First-principles data

AlPt (Pmma) | TM (remark: doubtful: it includes the strain energy of another functional's geometry) | E_form -0.89 eV per atom [lab value: AlPt (P213): formation enthalpy = -47.95 kcal/mol, or -1.04 eV/atom (298 K)]
tetragonal WO3 (P4/ncc), -1.5% uniaxial strain along [110] | AM05 | atomic volume 13.3 Å^3/atom [lab value: unstrained WO3 (P4/ncc): volume = 13.74 Å³/atom (diffraction)]
hexagonal Ca2GeSiZn2 (P-6m2) | HSE12+SOC | atomic volume 21.7 Å^3/atom
tetragonal AgRh4Ti5 (P4/mmm) | r²SCAN | atomic volume 15.2 Å^3/atom
V2CSn (R-3m) | HSE06 (remark: without LO-TO splitting) | highest Γ-point phonon frequency 721 1/cm
NiAs-type scandium monotelluride (P63/mmc), uniaxial strain ∥ [1-100]: -2% | v2-sregTM | N(E) within ~0.2 eV of E_F 0.808 states/eV per atom | Fermi-surface average of v_F 3.020 10⁵ m/s
tetragonal AsTe (I4/mmm) | r2SCAN-L | atomic volume 27.8 Å^3/atom
Pt4S3Se5 (P3m1) | LDA (VWN) | N(E) within ~0.4 eV of E_F 0.215 states/eV per atom
tetragonal Fe4Nb (I4/mmm) | TM | E_form 0.01 eV per atom
tetragonal Ag2Au (I4/mmm) | LDA (remark: without LO-TO splitting) | highest Γ-point phonon frequency 178 1/cm
monoclinic AsGaIn3Sb3 (Pm) | SOGGA | lowest zone-center optical phonon frequency (negative if imaginary) 23.99 1/cm
rhombohedral AsBiO6Sc2 (R3m) | MS-B86bl | CBM effective mass 0.75 m_e
HfTiMnRh (P4mm) | PBEsol | θ_D from elastic constants 369.9 K
tetragonal AlIn2 (I4/mcm) | PBEsol | theoretical band gap 0.00 eV
rhombohedral AsCd2O6Y (R3) | AM05 | theoretical band gap 1.90 eV
monoclinic BaCaCs2Se4Zn (Cm) | DD-r2SCANH | theoretical min. direct gap 3.463 eV
monoclinic HfO8TiZr2 (Pm), under biaxial strain of +3% in the (001) plane, other dimensions fixed | GW (G0W0@PBE) | theoretical band gap 5.38 eV
tetragonal AgCuGa2Se4 (I-42m) | PET-MAD-S 1.6+D3(BJ) (machine-learned potential) | second-order elastic constant C44 28.82 GPa | ν_VRH 0.348 | longitudinal wave velocity of the polycrystalline aggregate 4.012 km s⁻¹ | polycrystalline shear wave velocity 1.939 km s⁻¹ | θ_D from elastic constants 228.4 K
monoclinic Al2InN6Y3 (C2/m) | PBEsol | CBM effective mass 0.43 m_e
rhombohedral vanadium diboride (VB2) (R-3m) | LDA+SOC | N(E) within ~0.2 eV of E_F 0.199 states/eV per atom
monoclinic Cs2F6FrI3 (C2/m) | r²SCAN | lowest zone-center optical phonon frequency (negative if imaginary) 12.95 1/cm | ⟨ε_∞⟩ 2.700 | n_∞ (orientational average) 1.643
cubic Al2CoIr (Fm-3m) | HISS | N(E) within ~0.2 eV of E_F 0.201 states/eV per atom | Fermi-surface average of v_F 4.493 10⁵ m/s
monoclinic AsBiGa4In2P3Sb (C2) | PET-OMAD-S (machine-learned potential) | atomic volume 25.2 Å^3/atom
hexagonal Li5Pd (P-62m) | PBEsol | atomic volume 15.7 Å^3/atom